First-principles data

1. CdAlSbTe [R3m]: PBEsol Hill shear modulus 20.84 GPa, Hill-averaged Young's modulus 54.49 GPa, elastic constant C11 77.74 GPa, elastic constant C12 32.17 GPa, elastic constant C13 29.14 GPa
2. AuCoPd2As2 [P-4m2, #115]: r2SCAN volumetric mass density 10.76 g/cm³, average nearest-neighbor distance 2.500 angstrom, unit-cell edge length a 3.869 angstrom, lattice parameter c 6.380 angstrom, average distance from the Au site to its 12 nearest neighbors 2.752 angstrom
3. Na2YbCl4 [I4/mmm, #139]: r2SCAN+SOC (remark: doubtful: it includes the strain energy of another functional's geometry) E_f -2.1 eV atom⁻¹
4. HfZrMo2Si2 [Cm]: rMS-RPBEl DOS near EF (about ±0.2 eV) 0.562 states/eV per atom
5. La3Y3MgIn2Al3 [Imm2, #44]: optB88-vdW (remark: doubtful: it includes the strain energy of another functional's geometry) energy of mixing ΔE_mix (reference states: LaYInAl and LaYMgAl, both in space group F-43m) -3.587 meV atom⁻¹
6. PuCl3 (plutonium(III) chloride) [P63/m, #176], (0001) in-plane biaxial strain of +4.5%: SOGGA average volume per atom 24 Å³ per atom; vs observed: unstrained PuCl3 (P63/m): volume 24.99 Å³/atom (diffraction)
7. LaYPtZn [Amm2, #38]: r2SCAN+SOC average volume per atom 24 Å³ per atom
8. LiSr2NS [P4/mmm, #123]: PBEsol Debye temperature from elastic constants 395.2 K
9. Ba2AgAu4Sb3 [P-4m2, #115]: HSE06 DOS near EF (about ±0.2 eV) 0.232 states/eV per atom
10. ordered Cd0.25Hg0.5Zn0.25Te0.25S0.75 [Amm2, #38], +6.75% shear deformation between [010] and [001]: PET-MAD-S 1.6 (machine-learned potential) strain-induced change in total energy 10.13 meV atom⁻¹, shear stress component 1.829 GPa
11. GaBNSb [Pmc21, #26]: r2SCAN average volume per atom 17 Å³ per atom
12. beta-YDS [C2/m, #12], +1.5% biaxial strain parallel to (100), zero out-of-plane strain: HSE06 computed band gap Eg 6.5 eV
13. ordered AlP0.25As0.5Sb0.25 [I-4, #82]: r2SCAN hole effective mass (harmonic mean over directions) 0.281 m_0, Hill shear modulus 42.89 GPa, Hill-averaged Young's modulus 107.7 GPa, elastic constant C11 112.9 GPa, elastic constant C12 53.61 GPa
14. ordered MgS0.5Te0.5 [P3m1, #156], ε_[0001] = -2%, uniaxial: LDA average volume per atom 26 Å³ per atom
15. ordered Mg0.5Cd0.5Te [P-4m2, #115], 1 GPa: PBEsol (remark: without LO-TO splitting) highest phonon wavenumber at q = 0 (without LO–TO splitting) 264 cm-1
16. SrCuSn [P63/mmc, #194]: PBEsol room-temperature resistivity 46 uOhm cm
17. Be4IrIn [F-43m, #216]: PET-OMAD-S (machine-learned potential) E_f -0.2 eV atom⁻¹
18. CsNbS3 [Amm2, #38]: PBEsol lowest q = 0 optical phonon frequency ν_opt (minus sign if imaginary) 46.06 cm-1
19. MgBe4SSe4 [I-4m2, #119]: HSE06 lowest q = 0 optical phonon frequency ν_opt (minus sign if imaginary) 64.48 cm-1
20. La6Ti3O2 [I4/mmm, #139]: r2SCAN+rVV10 average volume per atom 26 Å³ per atom
21. ordered NaBeAs0.25P0.75 [I4mm, #107], 6 GPa: HSEsol computed smallest valence-to-conduction band gap at the same k-point 2.195 eV
22. ordered Ga0.25Al0.75As0.75Sb0.25 [R3m, #160]: r2SCAN hole effective mass (harmonic mean over directions) 0.204 m_0, highest Gamma-point phonon wavenumber of the calculated cell 377.8 cm-1
23. HfSnS2Te2 [P3m1, #156]: r2SCAN+D3(BJ) lowest q = 0 optical phonon frequency ν_opt (minus sign if imaginary) 19.36 cm-1
24. Pb3Bi2Se6 [R-3m, #166]: r2SCAN+rVV10 electron band mass 0.19 m_0